Compound	Symmetry	System	Functional	Result	experiment
lanthanum(III) phosphate (LaPO4)	I41/amd	-	PBE	cell volume per atom 14.1 A^3/atom	LaPO4 (P21/c): volume = 12.66 Å³/atom (diffraction)
In2AlP2As	P3m1	under biaxial strain of +3% in the (0001) plane	PBE	lattice constant a 4.286 Å; cell length c 10.02 Å; density ρ 4.097 g/cm³; average distance from each atom to its closest neighbor 2.516 Å; shortest bond length from P to its first coordination sphere 2.375 Å; maximum distance from P to its first-shell neighbors 2.611 Å	-
PdCrO2	C2/m	-	SCAN	net magnetic moment μ 0.00 μB/atom	-
platinum digermanide (PtGe2)	Cmce	-	r2SCAN	formation enthalpy -0.25 eV atom⁻¹	-
HfNiGeSi	Pm	-	PBEsol	electronic density of states near the Fermi level (within about 0.2 eV) 0.518 states/eV per atom	-
stannite-type copper manganese tin selenide	-	under +3.6% shear between [001] and [100]	SevenNet-0 (machine-learned potential)	E_strain 1.747 meV/atom; τ 0.639 GPa	-
WCrGe2Si2	Amm2	under biaxial strain of -2% in the (100) plane	PBE	calculated Eg 0.00 eV	-
CrTaSe4	Cmmm	-	vdW-DF	net magnetic moment μ 0.47 μB/atom	-
BaNi4In2Si4	I-42m	-	PBE	largest local spin magnetic moment μ_spin 0.000 μ_B	-
Pb4AlGa3Si4H4	P3m1	-	PBEsol	density ρ 6.858 g/cm³; average distance from each atom to its closest neighbor 2.090 Å; lattice constant a 8.271 Å; cell length c 4.828 Å; ⟨d⟩ from the Pb site to its 3 NNs 2.444 Å	-
Co3Te4	Fd-3m	under biaxial strain of +3% in the (001) plane	PBE	electronic density of states near the Fermi level (within about 0.4 eV) 0.705 states/eV per atom; largest local spin magnetic moment μ_spin 0.000 μ_B; average in-plane stress (σxx + σyy)/2 (tensile > 0) 3.502 GPa; near-EF spin polarization -7.50 %	-
hcp scandium	P63/mmc	-	PBEsol	wavenumber of the lowest-lying optical phonon at the Brillouin zone centre (negative if imaginary) 137.1 1/cm	-